Computed values

HSE06+D3(BJ) gives ordered SnS<sub>1.25</sub>Te<sub>0.75</sub> in No. 156 (under uniaxial strain of +2% in the [1-100] direction, other dimensions fixed) a density of states within about 0.4 eV of the Fermi level of 0.162 states/eV per atom.
DFT (r2SCAN) predicts that CsMg3CdSb3 in Pmm2 has a formation energy of -0.6 eV/atom.
DFT-PBEsol predicts that GaNb<sub>3</sub>C<sub>2</sub> in No. 194 has a lowest optical phonon at the zone centre (negative if imaginary) of 63.94 cm⁻¹.
PET-OMat-S (machine-learned potential) predicts that CrMo<sub>2</sub>W<sub>2</sub>N<sub>5</sub> in No. 156 has a lowest optical phonon at the zone centre (negative if imaginary) of -44.35 cm⁻¹.
MACE-MPA-0 (machine-learned potential) predicts that GaAl<sub>2</sub>Fe<sub>9</sub> in No. 15 has a bulk modulus of 171 GPa.
DFT-PBEsol gives Hf4CN in I-4m2 (on the lattice of Ti4CN) a density of states within about 0.2 eV of the Fermi level of 0.422 states/eV per atom.
DFT (LDA) gives HfZr2S6 in P-3m1 a volume of 18 Å³/atom.
PET-OMat-S (machine-learned potential) gives FeIr3Ga4 in Im-3m (remark: without LO-TO splitting) a highest zone-center phonon of 241 cm-1.
r²SCAN+D3(BJ) gives SrBi2S4 in R-3m (R-3m order with 20% unlike pairs) a density of 5.777 g/cm³, a mean distance to the nearest neighbour of 2.793 Å, a lattice constant a of 4.141 Å and a lattice constant c of 73.63 Å.
DFT-PBEsol gives double perovskite NbCoSr<sub>2</sub>O<sub>6</sub> in No. 225 a Poisson's ratio (Hill average) of 0.257, a longitudinal speed of sound in a polycrystal of 7.408 km/s, a transverse speed of sound in a polycrystal of 4.236 km/s and an elastic Debye temperature of 620.9 K.
hybrid DFT (HSE06) gives MnCaF<sub>6</sub> in No. 148 (remark: doubtful: it relaxed to a cell whose proportions differ from the given one's by over 8%) a volume of 15 Å³/atom.
DFT (r2SCAN) predicts that Hg<sub>9</sub>PbMg<sub>2</sub>S<sub>6</sub>Te<sub>6</sub> in No. 8 has a volume of 31 Å³/atom.
DFT (r2SCAN) gives rutile MgF2 in P42/mnm (-3% biaxial strain in the (001) plane, other dimensions held) a lowest optical phonon at the zone centre (negative if imaginary) of 23.42 cm⁻¹.
N12-SX predicts that C8Br8O2Te2 in P-1 has a calculated smallest direct gap of 1.637 eV.
rev-vdW-DF2 predicts that HNiS2 in Pmn21 has a reflectance at 589 nm of 45.33 %, a refractive index at 589 nm of 2.467, an extinction coefficient at 589 nm of 2.456, a refractive index at 193 nm of 1.602 and an extinction coefficient at 193 nm of 0.918.
DFT-PBEsol gives RhPd7 in Fm-3m (remark: without LO-TO splitting) a highest zone-center phonon of 242 cm-1.
MGGAC gives Ni<sub>3</sub>Co<sub>4</sub>Ru in No. 25 a density of states within about 0.2 eV of the Fermi level of 0.853 states/eV per atom, a spin polarisation near the Fermi level of -44.47 % and a largest spin moment on one atom of 2.030 μB.
DFT (LDA) predicts that PbCoSc<sub>2</sub> in No. 123 has a mean Fermi velocity of 3.940 10⁵ m/s.
In experiments on K2SrTa2O7 (I4/mmm), the optical gap is 3.8 eV (roughly, at an unstated temperature, by diffuse reflectance, on a powder). rev-vdW-DF2 predicts that K2SrTa2O7 in I4/mmm (-3% uniaxial strain along [110], other dimensions held) has a calculated band gap of 2.1 eV.
DFT (r2SCAN) gives CaLa2Ag6 in P6/mmm (-2.4% uniaxial strain along [11-20]) a volume of 24 Å³/atom.
rev-vdW-DF2 predicts that Sb2Te3 in R-3m (remark: doubtful) has a density of states within about 0.2 eV of the Fermi level of 0.272 states/eV per atom.
PET-MAD-S 1.6 (machine-learned potential) predicts that gamma′-AlPt<sub>3</sub> (+2% (111) biaxial strain) has an energy relative to the unstrained cell of 12.97 meV/atom and a mean in-plane stress, positive in tension of 6.408 GPa.
RPA@r²SCAN predicts that tantalum diselenide (TaSe<sub>2</sub>) in No. 166 (remark: doubtful: it includes the strain energy of another functional's geometry) has a formation energy of -0.9 eV/atom.
r²SCAN+D3(BJ) gives TaWS<sub>4</sub> in No. 187 a volume of 19 Å³/atom.